According to revPBE, BaGe (Cmcm, #63) has a formation enthalpy of -0.7 eV atom⁻¹.
According to r2SCAN meta-GGA, Re3B (Cmcm, #63) ((001) biaxial strain, ε = -1.5%) has a cell parameter a of 2.857 angstrom, a lattice parameter b of 9.211 angstrom, a lattice parameter c of 7.403 angstrom, a crystal density of 19.41 g cm⁻³, an avg. NN distance rNN of 2.208 angstrom and a smallest first-neighbour distance of rhenium of 2.196 angstrom. As measured, Re3B (Cmcm) has a = 2.89, b = 9.313, c = 7.258 Å (diffraction, on the paper's own axes). As measured, unstrained Re3B (Cmcm) has a density of 19.4 g/cm³.
According to PET-MAD-S 1.6 (machine-learned potential), SnPbSe2 (R-3m, #166) ((10-10) biaxial strain, ε = -1.2%) (remark: without LO-TO splitting) has a highest-frequency Γ mode without LO–TO splitting of 137 cm⁻¹.
According to DFT (PBEsol), MoCo2 (Fd-3m, #227) (in the unit cell of NbCo2) has an electronic DOS in a window of about ±0.2 eV centered on the Fermi energy of 1.608 states/eV per atom, a spin polarisation in the vicinity of the Fermi level of -32.37 %, a G_VRH of 112.6 GPa, a Hill-averaged Young's modulus of 288.0 GPa, an elastic stiffness coefficient c11 of 360.5 GPa and an elastic stiffness coefficient c12 of 145.9 GPa.
According to PET-OMat-S+D3(BJ) (machine-learned potential), BaCd2PAs (P4mm, #99) has a formation enthalpy of -0.4 eV atom⁻¹.
According to r2SCAN meta-GGA, ordered Mg0.5Zn0.5O (R-3m, #166) (uniaxially strained by -1.5% along [0001]) has an energy difference ΔE with respect to the unstrained lattice of 2.055 meV atom⁻¹ and a uniaxial stress σ (positive in tension) of -4.518 GPa.
According to DFT (PBEsol), a sheet of ZrSe2 has an avg. NN distance rNN of 2.674 angstrom, a thickness excluding van der Waals radii of 3.159 angstrom, a cell parameter a of 3.738 angstrom and a mean bond length between the Zr site and its 6 nearest neighbours of 2.674 angstrom.
At the AM05 level, Co5Pd (Amm2) (+3% biaxial strain in the (001) plane) shows an electronic DOS in a window of about ±0.4 eV centered on the Fermi energy of 1.047 states/eV per atom, a spin polarisation in the vicinity of the Fermi level of -64.85 % and a maximum local spin moment of 1.742 μ_B.
At the r2SCAN meta-GGA level, ScSn2NbO6 (Amm2) shows a calculated VBM–CBM gap of 2.7 eV.
At the DFT (PBEsol) level, MgTi2P2O10 (P2_1/c, #14) (+2.25% shear deformation between [010] and [100]) (remark: doubtful) shows an electron effective mass of 3.21 m_0.
According to SevenNet-l3i5 (machine-learned potential), In2GaAlS5O (Cm, #8) (remark: without LO-TO splitting) has a highest-frequency Γ mode without LO–TO splitting of 464 cm⁻¹.
According to HSE06+D3(BJ), MgSnN2 (P-6m2) has a calculated VBM–CBM gap of 0.0 eV. In the lab, MgSnN2 (alloy, Fm-3m) shows a band gap of 2.3 eV.